formula  symmetry  system  theory  remark  electron affinity [eV]  experiment
Ir2SbAsS2  P21  (001) surface, 17.7 Å film  PBE0@PBE  -  4.1  -
InGaS2  R3m  sheet, 2 layers  PBE0@PBE  doubtful  3.6  -
NaCl-type stannous selenide  -  (110) facet, 4.2 Å film  PBE  -  3.6  SnSe (orthorhombic (GeS-type, Pnma)): electron affinity 4.03 eV ((100) face, photoemission plus optical absorption)
HfO2 (hafnium(IV) oxide)  -  (001) film, about 10 Å thick, with Se for the outermost O  r²SCAN  -  4.0  -
ZrTiO4 (zirconium titanate)  P2/c  (001) facet, 12.7 Å film  PBEsol  -  3.9  -
MgGeN2 (magnesium germanium nitride)  P3m1  (11-20) facet, 9.6 Å film  PBE  -  4.0  -
WMoS4  Pmma  sheet, 2 layers  rev-vdW-DF2  -  4.2  -
Sb2Se3 (diantimony triselenide)  -  sheet  PBEsol  -  4.9  -
MoSSe  P-3m1  sheet, 2 layers  PBE0@PBE  doubtful  4.4  -
Li2HfF6  P-31m  (10-10) surface, 4.3 Å film  PBEsol  -  1.2  -
BN  F-43m  (110) surface, 7.7 Å film  PBEsol  -  4.3  BN (cubic, F-43m): electron affinity -0.3 eV
MgO (magnesium monoxide)  -  (110) facet, 13.4 Å film  r2SCAN+rVV10  -  2.3  MgO (rocksalt, Fm-3m): electron affinity 0.85 eV (300 K)
Na3LiI4  R-3m  (10-10) surface, 3.9 Å film  PBE  -  2.6  -
ZrSSe  P-3m1  sheet, 4 layers  PBE  -  5.8  -
rhombohedral tungsten(IV) sulfide  -  sheet, 4 layers  PBE0@PBE  doubtful  3.3  -
Pb2SSe  R-3m  (11-20) surface, 8.6 Å film  LDA  -  3.8  -